First-principles data

Calculations on the point defect V_Se⁰ (next to 6 La) in calcium lanthanum selenide (CaLa₃Se₄) (space group Pm3̄m, #221) (32 atoms/cell) with r2SCAN yield an avg. 1NN radial relaxation around the defect (+ outward, − inward) of 0.042 angstrom and a maximum change in position of a host atom of 0.042 angstrom.
With HSE06, we obtain for the (010) surface plane of ordered In₀.₂Ga₀.₈As (space group Cm, #8) (d_slab = 6.1 Å) a mean nearest-neighbour distance of 2.463 angstrom, an extent of the slab's atomic coordinates along the surface normal of 4.724 angstrom and a min. internuclear distance of 2.427 angstrom.
With HSE06, we obtain for La substituting for Sc in pyrochlore Sc2Si2O7 (space group Fd-3m) (1 in 8) a calculated max. energy gap near E_F of 5.756 eV and a calculated ε(lowest unoccupied) − ε(highest occupied) of 5.756 eV.
Calculations on V substituting for Ti in D019 Ti3In (space group P63/mmc) (1 in 18) with vdW-DF3-opt1 (remark: doubtful: it includes the strain energy of another functional's geometry) yield a substitution energy E_sub of 0.48 eV.
With r2SCAN+SOC, we obtain for the (010) surface plane of Ba-Cu-Ga compound BaCu₂Ga₅ (space group Immm, #71) (d_slab = 17.7 Å) (remark: doubtful: it includes the strain energy of another functional's geometry) a surface formation energy of 0.92 J/m2.
Calculations on Bi₈Se₅Cl (space group R3̄m, #166) (far configuration) with GFN1-xTB (tight binding) yield a pair association energy (negative favors association) of 0.368 eV.
Calculations on barium nickel platinum germanide (Ba₂NiPtGe₆) (space group Amm2, #38) with MACE-MPA-0 (machine-learned potential) yield a bulk modulus B of 69 GPa.
Calculations on Be substituting for Ge in GeS2 (space group I-42d) (1 in 10) with HSE06 (remark: doubtful: it includes the strain energy of another functional's geometry) yield a substitution energy E_sub of 1.64 eV.
With SCAN+rVV10, we obtain for the (100) surface plane of SrAu₂SiSe₄ (space group I222, #23) (d_slab = 16.4 Å) an E_vac − E_VBM of 5.24 eV.
Calculations on CdGePAs (space group I2₁2₁2₁, #24) with PBEsol yield a volume per atom of 23.5 A^3/atom.
Calculations on the Pt-Ag compound Pt₇Ag₆ (space group R3̄m, #166) with r2SCAN yield a unit cell dimension a of 5.299 angstrom and a unit-cell edge length c of 27.37 angstrom.
With HSE06, we obtain for the point defect Fe_Zn (site 4 of 4) in mercury zinc selenide (HgZn₂Se₃) (space group P3m1, #156) (substitution level 1/12) (remark: doubtful: it includes the strain energy of another functional's geometry) a substitution energy E_sub of 0.98 eV.
With r2SCAN, we obtain for the point defect Ti_Nb in HfNbCS (space group P6̄m2, #187) (substitution level 1/8) a unit cell dimension a of 3.348 angstrom, a unit-cell edge length c of 11.70 angstrom, an avg. dopant–NN distance (3 neighbors) of 2.214 angstrom and a lattice volume change on a per-atom basis of -0.482 %.
Calculations on barium pyroselenite (BaSe₂O₅) (space group C2/c, #15) with rVV10 yield a softest optical mode frequency at q = 0 (negative if unstable) of 36.48 cm^-1.
With BEEF-vdW, we obtain for Ta substituting for Ti in TiFe4In (space group F-43m) (1 in 4) (remark: doubtful) a density of states within about 0.4 eV of the Fermi energy of 0.778 states/eV per atom, a spin polarization near E_F of -7.10 %, a cell spin magnetic moment of 27.04 μ_B and a maximum spin magnetic moment on a single atom of 2.022 μ_B.
Calculations on the point defect V_Se⁰ in TaPtSe₂Te₂ (space group P3̄m1, #164) (24-atom simulation cell, with respect to the elemental phases) with MACE-MPA-0 (machine-learned potential) (remark: doubtful: it includes the strain energy of another functional's geometry) yield an E_f of 1.54 eV.
Calculations on the (010) surface plane of rubidium bisulfide (RbHS) (space group P2₁/m, #11) (d_slab = 5.0 Å) with evGW0@r2SCAN (remark: doubtful) yield a calculated lowest direct bandgap of 6.745 eV.
Calculations on Pt3Pd2Zn4 (space group P-3m1) with r2SCAN+D3(BJ)-ATM yield a calculated E_g of 0.00 eV.
With PBEsol+DMFT, we obtain for the point defect Al_B in LaCoBN (space group P4/nmm, #129) (substitution level 1/8) a largest screened d-shell local moment in the paramagnetic phase of 0.124 μ_B and a largest unscreened (instantaneous) d-shell local moment of 1.420 μ_B.
With r2SCAN, we obtain for LaAu2Ge2 (space group I4/mmm) a unit cell dimension a of 4.467 angstrom and a unit-cell edge length c of 10.49 angstrom. Measurements on LaAu2Ge2 (I4/mmm) find a = 4.422, c = 10.45 Å (ThCr2Si2-type tetragonal, 300 K, powder XRD).
Calculations on calcium thallium iodide (CaTlI₃) (space group P2₁/m, #11) with HSE06 yield an average electron effective mass of 0.58 mₑ.
With r2SCAN, we obtain for Fe substituting for Al in beta1-Cu3Al (space group Fm-3m) (1 in 8) (remark: doubtful) a substitution energy E_sub of 1.58 eV.
With r2SCAN, we obtain for cobalt chromium arsenide (CoCrAs₂) (space group Pmn2₁, #31) a calculated E_g of 0.00 eV.
Calculations on zirconium gold arsenide (Zr₄AuAs) (space group P4/mcc, #124) with PBEsol yield a formation energy of -0.68 eV per atom.